When InSb (zincblende, F-43m) is measured, the bulk modulus is 47.4 GPa. We ran PBE+D3(BJ) on wurtzite indium antimonide and found that its bulk modulus is 41 GPa.

We ran PET-OMAD-S (machine-learned potential) on Ca1 Sn1 Tl2 (P4/mmm, #123) and found that its bulk modulus is 41 GPa.

Experiment gives VBr2 (P-3m1) a bulk modulus of 23.9 GPa. When VBr2 (P-3m1) is calculated with PBE+D3(BJ) (remark: not the ground state), the bulk modulus is 25 GPa.

When Ta3NbC4 (Pm-3m) is calculated with r²SCAN+D3(BJ)+SOC, the bulk modulus is 340 GPa.

Measurements on CaTiO3 (Pnma) find a bulk modulus of 171 GPa (high-pressure diffraction). We ran DFT (r2SCAN) on cubic calcium titanate and found that its bulk modulus is 192 GPa.

When NbN (Fm-3m) is measured, the bulk modulus is 292 GPa (single crystal, from measured single-crystal elastic constants). We ran DFT (r2SCAN) on NbN (Fm-3m) and found that its bulk modulus is 325 GPa.

When B2SbAs (P-4m2) (on the lattice of B2SbP) is calculated with PET-OMat-S (machine-learned potential), the bulk modulus is 153 GPa.

We ran PBE+D3(BJ) on Pt1 S1 Se3 Ti1 (P3m1, #156) and found that its bulk modulus is 50 GPa.

When tungsten triselenide (P6/mmm, #191) is calculated with DFT (r2SCAN), the bulk modulus is 63 GPa.

When Ni1 Pd1 (P-6m2, #187) is calculated with PET-OMat-S (machine-learned potential), the bulk modulus is 179 GPa.

When ZrTi3TaN5 (I4mm) is calculated with MACE-MPA-0 (machine-learned potential), the bulk modulus is 264 GPa.

We ran MACE-MPA-0+D3(BJ) (machine-learned potential) on Ba1 Ca1 O4 (P21/c, #14) and found that its bulk modulus is 89 GPa.

We ran PET-OMAD-S+D3(BJ) (machine-learned potential) on In4 S1 Se3 (P3m1, #156) and found that its bulk modulus is 37 GPa.

When N3 Sc2 Y1 (C2/m, #12) (C2/m configuration, 50% heteroatomic pairs) is calculated with PET-OMAD-S+D3(BJ) (machine-learned potential), the bulk modulus is 194 GPa.

When Hf1 S8 Sn1 Zr2 (C2/m, #12) is calculated with PET-OMAD-S (machine-learned potential), the bulk modulus is 41 GPa.

When Bi1 I1 La1 Na1 (P4/mmm, #123) is calculated with DFT (r2SCAN), the bulk modulus is 35 GPa.

We ran MACE-MPA-0 (machine-learned potential) on Ga1 In1 N4 Sb2 (Pm, #6) and found that its bulk modulus is 46 GPa.

When Lu1 O4 Sb1 (P21212, #18) is calculated with DFT-PBE, the bulk modulus is 150 GPa.

When FeSe2 (Pnnm) is measured, the bulk modulus is 114.1 GPa (marcasite, single crystal, 298 K, third-order Birch-Murnaghan fit, K0' fixed at 4.6, single-crystal X-ray diffraction). When ferroselite (iron diselenide) is calculated with DFT (r2SCAN), the bulk modulus is 126 GPa.

We ran PET-MAD-S 1.6 (machine-learned potential) on Cd4HgTe5 (R3m) and found that its bulk modulus is 37 GPa.

When PdSi (P213) is calculated with DFT-PBEsol, the bulk modulus is 173 GPa.

Experiment gives Co (P63/mmc) a bulk modulus of 182 GPa. When cobalt (Im-3m, #229) is calculated with SevenNet-0 (machine-learned potential) (remark: doubtful: the cell is unstable against strain in DFT), the bulk modulus is 84 GPa.

We ran PET-OMAD-S (machine-learned potential) on C3 Nb1 W2 (Immm, #71) and found that its bulk modulus is 331 GPa.

We ran SevenNet-l3i5+D3(BJ) (machine-learned potential) on 1T-zirconium diselenide (P-3m1, #164) (with the lattice vectors of SnSe2) and found that its bulk modulus is 26 GPa.

We ran DFT (LDA) on Al1 Ga2 Sb3 (P3m1, #156) and found that its bulk modulus is 56 GPa.

When Cu1 Ni1 Y1 (Imma, #74) is calculated with MACE-MPA-0 (machine-learned potential), the bulk modulus is 95 GPa.

When Ga1 N2 Y1 (P4/mmm, #123) is calculated with DFT-PBEsol, the bulk modulus is 170 GPa.

When Au (Fm-3m) is measured, the bulk modulus is 166 GPa (fcc). When fcc gold is calculated with revPBE, the bulk modulus is 127 GPa.

When Ba2 O6 Pb1 Zr1 (P4/mmm, #123) is calculated with SevenNet-0 (machine-learned potential), the bulk modulus is 120 GPa.

We ran EAM (force field) on Co1 Fe2 Pd1 (Cmmm, #65) and found that its bulk modulus is 158 GPa.

When Fe1 Ni4 Pd2 Pt1 (Pmm2, #25) is calculated with PET-OMat-S (machine-learned potential), the bulk modulus is 186 GPa.

When Ge1 O6 Sn1 Zn2 (R3, #146) is calculated with rigid-ion Morse (force field), the bulk modulus is 210 GPa.